[DFT (LDA)] hexagonal Cr₃Ge₂ [P-6m2]: enthalpy of formation = 0.04 eV/atom
[rev-vdW-DF2] WMoSTe3 [P3m1], +2.4% uniaxial strain along [1-100]: atomic volume = 24.4 Å³/atom
[r2SCAN+D3(BJ)] ordered Ga₂Se₀.₅S₂.₅, sheet: enthalpy of formation = -0.62 eV/atom
[HSE06@PBE] monoclinic LuLaSi₂O₇ [C2]: computed energy band gap = 6.67 eV
[DFT (LDA)] 1T-PtSSe: density of states at the Fermi level = 0.185 states/eV per atom, mean carrier speed at the Fermi energy = 3.164 10⁵ m/s
[DFT-PBEsol] rhombohedral SnMgCSe [R3m], uniaxially strained by -2.4% along [11-20]: atomic volume = 21.4 Å³/atom
[MACE-MPA-0+D3(BJ) (machine-learned potential)] monoclinic ordered WSe₁.₂₅Te₀.₇₅ [Cm], uniaxially strained by +1.5% along [001]: strain energy per atom = 2.233 meV per atom, uniaxial tensile stress (negative in compression) = 2.156 GPa
[SevenNet-l3i5 (machine-learned potential)] tetragonal GaBiO₂Te [I4mm]: lowest optical-branch frequency at the BZ center (negative for an imaginary mode) = -68.90 cm-1
[DFT-PBE] BaCo2Bi2O [P4/mmm], -1.5% biaxial strain in the (001) plane: out-of-plane strain normal to (001) = 2.086 %
[LAK] Zr3TiN4 [Imma] (remark: doubtful: it includes the strain energy of another functional's geometry): enthalpy of formation = -1.78 eV/atom
[PBE0@PBE] fluorite-type SiO₂: computed smallest direct gap = 4.353 eV; vs measured: SiO2 (P42/mnm): optical gap = 8.75 eV (single crystal, 290 K, optical absorption threshold)
[DFT-PBEsol] L12 InAg₃ (remark: doubtful): density of states N(E) averaged over approximately EF ± 0.2 eV = 0.317 states/eV per atom, mean carrier speed at the Fermi energy = 11.75 10⁵ m/s
[DFT (LDA)] ferruccite (NaBF₄) [Cmcm]: average electron effective mass = 0.61 m₀
[DFT-PBE] monoclinic Co₃Ru [C2/m]: density of states N(E) averaged over approximately EF ± 0.2 eV = 1.670 states/eV per atom, mean carrier speed at the Fermi energy = 2.412 10⁵ m/s, DOS spin polarization near EF = -18.57 %, highest spin magnetic moment among all atomic sites = 1.416 Bohr magnetons
[r2SCAN+rVV10] Sn3BrI5 [P3m1]: K0 = 15 GPa
[DFT-r2SCAN] trigonal Te, (0001)-plane biaxial strain: -1%: atomic volume = 35.9 Å³/atom; vs measured: unstrained Te (P3121): volume = 33.94 Å³/atom (diffraction)
[r2SCAN+D3(BJ)] tetragonal LiOH [P4/nmm]: average electron effective mass = 0.69 m₀
[PET-OMat-S+D3(BJ) (machine-learned potential)] monoclinic Al₃Sc₂YN₆ [Cm] (remark: without LO-TO splitting): maximum zone-center phonon frequency (no LO-TO splitting) = 751 cm-1
[DFT-PBE] TaNbC2 [R-3m] (remark: without LO-TO splitting): maximum zone-center phonon frequency (no LO-TO splitting) = 661 cm-1
[DFT-PBEsol] cubic Fe₂ZnS₄ [Fd-3m] (remark: doubtful): density of states N(E) averaged over approximately EF ± 0.4 eV = 0.785 states/eV per atom, DOS spin polarization near EF = -78.45 %
[PBE+U] monoclinic TiZr₂HfO₈ [Pm], uniaxially strained by +3.6% along [100]: average electron effective mass = 1.10 m₀
[PBE0] cubic SnMg₂ (remark: doubtful: the run may have ended in a false, metastable or unconverged electronic or spin state): computed energy band gap = 0.00 eV; vs measured: band gap = 0.33 eV (antifluorite, 0 K)
[DFT-PBE] orthorhombic WCoP [Pnma], under 6 GPa pressure: a-axis length = 5.753 Å, lattice parameter b = 3.727 Å, lattice parameter c = 6.713 Å, mass density = 12.63 g/cm3, mean NN distance = 2.246 Å, d_min(W–first shell) = 2.375 Å
[DFT-PBEsol] trigonal ordered Mg₀.₅Zn₀.₅O [P3m1], (0001)-plane biaxial strain: -1.5%: strain energy per atom = 3.612 meV per atom, mean in-plane stress (negative in compression) = -3.173 GPa